DFT results

formula	symmetry	system	measured	theory	remark	result
BaN2	C2/c	-3.6% uniaxial strain along [100], other dimensions held	-	PET-OMat-S (machine-learned potential)	-	energy difference ΔE with respect to the unstrained lattice 5.512 meV per atom; uniaxial stress (tension positive) -2.644 GPa
Rb₂SBr₃I₃	R3m	shear strain of +3% between the [0001] and [11̄00] directions	-	PBE0@PBE	-	calculated E_gap 2.16 eV
BaSrTi₂O₆ (BST50)	Pm	-	-	DFT (PBE)	-	average electron effective mass 0.76 m0
Bi₃Sb₅ (bismuth antimonide)	Cm	-	-	DFT (PBE)	-	length of lattice vector a 9.478 Å; cell parameter along the b axis 8.881 Å; cell parameter along the c axis 6.474 Å; D_calc 7.556 g/cc; mean nearest-neighbour distance 2.972 Å; interaxial angle β in the conventional cell 94.67 degrees
Li₂RhScO₄ (lithium rhodium scandium oxide)	P3̄m1	at p = 5 GPa	-	HSE06 hybrid DFT	-	calculated smallest direct gap 3.279 eV
CeAu₄Si₂ (cerium gold silicide)	Cmmm	-	-	r2SCAN meta-GGA	doubtful	density of states within about 0.2 eV of the Fermi energy 0.380 states/eV per atom; spin polarisation near the Fermi level 18.04 %
Cu3Sn	P63/mmc	-	Cu3Sn (Cmcm): volume = 14.29 Å³/atom (293 K, diffraction)	MACE-MPA-0 (machine-learned potential)	-	mean atomic volume 14.5 Å³ per atom
Ga₂Al₃Sb₂As₃	Cm	-	-	BLYP	-	mean atomic volume 27.7 Å³ per atom
HfZr₃Se₈ (hafnium zirconium selenide)	R3̄m	-	-	SevenNet-0 (machine-learned potential)	-	mean atomic volume 23.7 Å³ per atom
Ca₃PbF₈ (calcium lead fluoride)	Cmmm	biaxial ε∥ = -1.5%, (001) plane	-	DFT (PBEsol)	-	calculated E_gap 5.11 eV
RbNiBr₃ (rubidium nickel tribromide)	P6₃/mmc	-	-	PBEsol+U	-	maximum site-projected spin moment 1.600 μ_B
cubic perovskite lead metastannate	Pm3̄m	-	-	PET-OMat-S (machine-learned potential)	-	bulk modulus B 144 GPa
CsPbCl₂Br perovskite	P4/mmm	-	-	DFT (PBE)	-	Debye characteristic temperature from elastic data 146.1 K
Fe-Co-Pt compound Fe₂CoPt	Pmmm	-	-	SevenNet-0 (machine-learned potential)	-	lowest optical phonon frequency at Γ (imaginary shown as negative) 98.00 cm^-1
CuIn₂Te₄ (copper indium telluride)	I4̄	-	-	SCAN	-	density of states within about 0.2 eV of the Fermi energy 0.498 states/eV per atom
InBPAs	R3m	-	-	r2SCAN+rVV10	-	mean atomic volume 18.2 Å³ per atom
Co₂RuSi₆ (cobalt ruthenium silicide)	P3̄m1	-	-	DFT (PBEsol)	-	density of states within about 0.2 eV of the Fermi energy 0.362 states/eV per atom
SiO₂ (silica)	I4/mmm	ε_[100] = -1%, uniaxial	unstrained SiO2 (phase not stated): band gap = 8.6 eV	WC	-	calculated E_gap 6.66 eV
Sr2MoVO6	P4/mmm	-	-	PBEsol+U	-	density of states within about 0.2 eV of the Fermi energy 0.331 states/eV per atom
HgZn₅SeTe₅	P3m1	-	-	HSE06@PBE	-	calculated E_gap 0.80 eV
V₃InO₆ (vanadium indium oxide)	R3	spin-polarized, FM	-	r2SCAN meta-GGA	-	total magnetic moment per atom 0.20 μB per atom
SnCdSeTe	P4/mmm	-	-	DFT (PBEsol)	-	density of states within about 0.2 eV of the Fermi energy 0.189 states/eV per atom; average electron speed at the Fermi level 7.289 10⁵ m/s
TaVS₅ (tantalum vanadium sulfide)	Pm	-	-	PET-MAD-S 1.6 (machine-learned potential)	without LO-TO splitting	highest Γ-point phonon frequency 410 cm^-1
Pb₂TiNbSe₆ (lead titanium niobium selenide)	P3̄m1	-	-	r2SCAN meta-GGA	doubtful: it includes the strain energy of another functional's geometry	E_form -0.72 eV/atom